Computed values

According to a hydrogen-like model (on r²SCAN's band mass), an interstitial Ag atom in 3C-silicon carbide (remark: a hydrogen-like estimate) has a defect's donor level by DD-RSH-CAM, below the conduction-band bottom of 0.04 eV.
According to r²SCAN, MnFe14Ge [Cmmm, No. 65] has a volume of 12 Å³/atom.
At the r²SCAN level, Pr15LuI16O80 [C2, No. 5] shows a formation energy of -1.6 eV/atom.
At the r²SCAN level, In2SnTe [I-42d, No. 122] shows a formation energy of -0.2 eV/atom.
At the HSE level, Cr2SiO8 [P-3, No. 147] shows a calculated band gap of 3.5 eV.
At the r²SCAN level, Sm5Ga2Bi [I4/mcm, No. 140] shows a formation energy of -0.7 eV/atom.
At the r²SCAN level, a (1 0 1)-oriented surface of umangite (Cu3Se2) shows a work function of 5.2 eV.
According to r²SCAN, Sc2Mn12Si7 [P-6, No. 174] has a density of 5.30 g/cm³, an energy above competing phases of 40 meV/atom, a cohesive energy of 4.19 eV/atom and a states at Fermi level of 0.36 per eV per atom.
At the r²SCAN level, LiCu3(1 0 0) surface [I4/mmm, No. 139] shows a surface energy of 1.3 J/m2.
According to a fit to the RPA's screening (on r²SCAN's bands), Hg2ZnS3 [Cmc21, No. 36] has an inverse range of the screening of 1.23 Å⁻¹.
At the a hybrid's calculation of manganese's light (HSE06 ΔSCF on r²SCAN+U's structure, scaled to measurement) level, olivine-type magnesium thioaluminate shows an energy of Mn²⁺'s emission of 1.754 eV.
At the HSEsol level, CaAg8Al7Te16 [I-4] shows a volume of 30 Å³/atom.